Compound, Symmetry, observed, Theory, V/N [A^3/atom]
monoclinic Cu2TlK3F9, No. 5, -, r2SCAN+U, 15.1
orthorhombic UCeLiSe4, No. 74, -, r2SCAN+rVV10, 30.0
tetragonal Mg4Ba9N, No. 87, -, r²SCAN, 45.6
tetragonal In4ZnPd5, No. 123, -, r²SCAN, 16.7
orthorhombic In3RhLa6, No. 58, -, r²SCAN, 31.4
tetragonal In5IrSc, No. 123, -, r²SCAN, 21.9
tetragonal GaIn4Ag15, No. 123, -, r²SCAN, 18.1
Ag2CO3, P21/m, volume = 12.57 Å³/atom (diffraction), r²SCAN, 12.5
monoclinic PaTl2CsI8, No. 10, -, r2SCAN+rVV10, 46.3
monoclinic AlNSeBr3, No. 14, -, r2SCAN+rVV10, 27.6
monoclinic Cu2RbFrTe2, No. 8, -, r2SCAN+rVV10, 33.7
rhombohedral SnBiAg2Se4, No. 160, -, r²SCAN, 24.5